Calculated properties

1. RbSn (P-43m): r2SCAN average volume per atom 46.8 Å³ per atom [experiment: RbSn (I41/acd): volume = 41.50 Å³/atom (295 K, diffraction)]
2. KCuF4 (P4/mbm): r2SCAN+rVV10 total magnetic moment per atom 0.00 μB/atom
3. FeBO$_{3}$ (Pnma, no. 62): r2SCAN+U total magnetic moment per atom 0.00 μB/atom
4. LaAgZn$_{3}$ (I4mm, no. 107): r2SCAN formation enthalpy -0.29 eV per atom
5. CaIBr (P21/c): PBE average volume per atom 43.5 Å³ per atom
6. quadruple perovskite CaCu$_{3}$Mn$_{4}$O$_{12}$: PBE crystal density 5.62 g/cc, E$_{compound}$ − E$_{competing}$ phases 26 meV atom⁻¹, atomisation energy per atom 4.77 eV per atom
7. CsMn$_{4}$AsTe$_{3}$ (Cmcm, no. 63): r2SCAN+rVV10 average volume per atom 33.0 Å³ per atom
8. MnNbSbO$_{6}$ (P4$_{2}$nm, no. 102): r2SCAN+U calculated minimum direct energy gap 1.68 eV
9. SrMnHf$_{2}$O$_{6}$ (Pmc2$_{1}$, no. 26): r2SCAN+U total magnetic moment per atom 0.00 μB/atom
10. KEuMn$_{2}$O$_{6}$ (P4/mmm, no. 123): r2SCAN largest local moment 6.11 Bohr magnetons, saturation magnetization 0.00 T, energetic preference for ferromagnetism over the lowest-lying alternative ordering -70 meV per magnetic atom
11. Na2CdSe2 (Ibam): HSE06 calculated band gap 2.21 eV
12. ErOs$_{3}$Si$_{2}$ (Imma, no. 74): PBE (remark: 4f levels left out) calculated band gap 0.00 eV
13. CuPdAsS$_{2}$ (Cmc2$_{1}$, no. 36): PBE formation enthalpy -0.31 eV per atom
14. CsFeGeO$_{4}$ (F$\bar{4}$3m, no. 216): r2SCAN+U+rVV10 total magnetic moment per atom 0.00 μB/atom
15. Ca2BeN2 (Ibam): HSEsol total magnetic moment per atom 0.00 μB/atom
16. YbThB$_{4}$C$_{4}$ (P4/m, no. 83): r2SCAN formation enthalpy -0.47 eV per atom